DFT results

r2SCAN gives stannite-type Cu₂HgGeS₄ (+2.25% biaxial strain in the (001) plane) a minimum optical phonon frequency ω_min at the Γ point (imaginary modes negative) of 43.43 cm⁻¹.
GFN1-xTB (tight binding) predicts that ZrTi₇N₄ (Cm) (remark: doubtful: it relaxed to a cell whose proportions differ from the given one's by over 8%) has a minimum optical phonon frequency ω_min at the Γ point (imaginary modes negative) of 120.9 cm⁻¹.
PBEsol gives K2CaC2O6 (R-3m) a minimum optical phonon frequency ω_min at the Γ point (imaginary modes negative) of 66.69 cm⁻¹, a mean electronic dielectric constant ε_∞ of 2.612, a directionally averaged long-wavelength refractive index of 1.616 and a refractive index difference n_e − n_o of -0.178. In the lab, it shows a refractive index of 1.605 (at 589 nm, in the basal plane).
MACE-MPA-0 (machine-learned potential) gives Hg₄SSeTe₂ (P3m1) a minimum optical phonon frequency ω_min at the Γ point (imaginary modes negative) of 19.67 cm⁻¹.
PBEsol predicts that chalcopyrite-type NaPN₂ (-1.6% biaxial strain in the (001) plane) has a minimum optical phonon frequency ω_min at the Γ point (imaginary modes negative) of 154.8 cm⁻¹, a mean electronic dielectric constant ε_∞ of 4.021, a directionally averaged long-wavelength refractive index of 2.005 and a refractive index difference n_e − n_o of 0.010.
rigid-ion Morse (force field) gives BaTiO3 (Amm2) (remark: doubtful) a minimum optical phonon frequency ω_min at the Γ point (imaginary modes negative) of 191.5 cm⁻¹.
PET-MAD-S 1.6 (machine-learned potential) predicts that NiCu₂Al (F-43m) has a minimum optical phonon frequency ω_min at the Γ point (imaginary modes negative) of 174.4 cm⁻¹.
PBE predicts that Ti7Nb (Im-3m) has a minimum optical phonon frequency ω_min at the Γ point (imaginary modes negative) of -136.4 cm⁻¹.